Formula	Symmetry	experimental value	Functional	Result
CuInTe2	I-42d	a = 6.179, c = 12.365 Å (chalcopyrite, 298 K)	DFT (PBE)	cell parameter a 6.294 angstrom; lattice constant c 12.632 angstrom
Cs2ZnGe3Se8	P212121, orthorhombic	a = 7.576, b = 12.619, c = 17.654 Å (293 K, diffraction, on the paper's own axes)	DFT (PBE)	cell parameter a 7.709 angstrom; b 13.785 angstrom; lattice constant c 18.033 angstrom
karrooite (MgTi2O5)	Cmcm	a = 3.745, b = 9.749, c = 9.991 Å (powder XRD, on the paper's own axes)	HSE06 hybrid DFT	cell parameter a 3.716 angstrom; b 9.701 angstrom; lattice constant c 10.001 angstrom
Cu2CdSiS4	Pmn21, orthorhombic	a = 7.609, b = 6.481, c = 6.249 Å (single crystal, 296 K, single-crystal XRD, on the paper's own axes)	OFR2	cell parameter a 7.577 angstrom; b 6.405 angstrom; lattice constant c 6.213 angstrom